We ran r2SCAN on TaNb₂Mo₅ (I4/mmm, no. 139) ((001) in-plane biaxial strain of -1.5%, no out-of-plane cell relaxation) (remark: without LO-TO splitting) and found that its highest zone-center phonon frequency is 270 cm-1.
We ran PBEsol on HfMoTi₂Si₄ (Pm, no. 6) and found that its volume is 14.8 Å³/atom.
When Zn₃CdS₄ (P6₃mc, no. 186) is calculated with PBEsol, the volume is 20.5 Å³/atom.
When 4H-silicon carbide (at 5 gigapascals) is calculated with PET-OMAD-S (machine-learned potential), the volume is 10.1 Å³/atom. Measurements on SiC (R3m) at ambient pressure find a volume of 10.35 Å³/atom (diffraction).
When Ta₃Sb (Pm3̄m, no. 221) is calculated with HISS, the computed band gap is 0.00 eV. When Ta3Sb (Pm-3n) is measured, the band gap is 0 eV (a metal, no gap).
We ran GW (G₀W₀@r²SCAN) on Sn₂Te₅ (C2/m, no. 12) and found that its computed band gap is 0.76 eV.
When Ca₂AuN (R3m, no. 160) is calculated with optB86b-vdW, the computed smallest direct gap is 0.856 eV.
When hexagonal-diamond germanium (biaxially strained by +2.4% in the (112̄0) plane) is calculated with SevenNet-l3i5 (machine-learned potential), the energy relative to the unstrained cell is 8.330 meV/atom and the mean in-plane stress, positive in tension is 2.259 GPa.